Calculated properties

## MnGa2 intermetallic (P4/mmm, #123)
SCAN results
net magnetization: 0.66 Bohr magnetons per atom

## L10 RhMn, at the lattice parameters of PtMn
MS2 results
net magnetization: 0.00 Bohr magnetons per atom

## MnB (manganese monoboride) (Cmcm, #63), biaxially strained by +3% in the (001) plane
PBEsol results
net magnetization: 0.86 Bohr magnetons per atom
experiment: unstrained MnB (Cmcm): saturation moment per atom 0.77 μB (10 K, vibrating-sample magnetometry)

## vanadium tin oxide (VSnO4) (I41md, #109), magnetic configuration: parallel
LDA results
remark: doubtful: the cell isn't fully relaxed
net magnetization: 0.17 Bohr magnetons per atom

## LaMnOTe2 (C2/m, #12)
PBEsol results
net magnetization: 0.80 Bohr magnetons per atom

## MnFe4Pt3 intermetallic (Pmm2, #25), at the lattice parameters of MnFe4Ni3
HSE06 results
remark: doubtful: it relaxed to a cell whose proportions differ from the given one's by over 8%
net magnetization: 2.22 Bohr magnetons per atom

## MgMnRu4Ga2 intermetallic (P4/mmm, #123), pressure: 5 GPa
PBEsol results
net magnetization: 0.25 Bohr magnetons per atom

## Mn3Fe3PdNi intermetallic (Cmcm, #63), pressure: 3 GPa
PBEsol results
net magnetization: 1.98 Bohr magnetons per atom

## CoPt5Zn4 (P4/mmm)
LDA results
net magnetization: 0.23 Bohr magnetons per atom

## sodium iridium sulfide (Na4IrS4) (C2/m, #12)
vdW-DF-cx results
remark: not the ground state
net magnetization: 0.00 Bohr magnetons per atom

## K2FeSe2O6 (R-3m, #166)
PBEsol+SOC results
net magnetization: 0.36 Bohr magnetons per atom

## MgFePd6 intermetallic (P4/mmm, #123)
PBEsol results
net magnetization: 0.51 Bohr magnetons per atom

## MnPd7 (R-3m)
r2SCAN results
net magnetization: 0.13 Bohr magnetons per atom

## strontium iron chromium selenide (Sr2FeCrSe6) (Fm-3m, #225)
PBEsol results
net magnetization: 0.61 Bohr magnetons per atom

## Mn3NP (Cmcm, #63)
PBEsol results
net magnetization: 1.10 Bohr magnetons per atom

## strontium iron tungsten selenide (Sr2FeWSe6) (Fm-3m, #225)
r2SCAN results
net magnetization: 0.40 Bohr magnetons per atom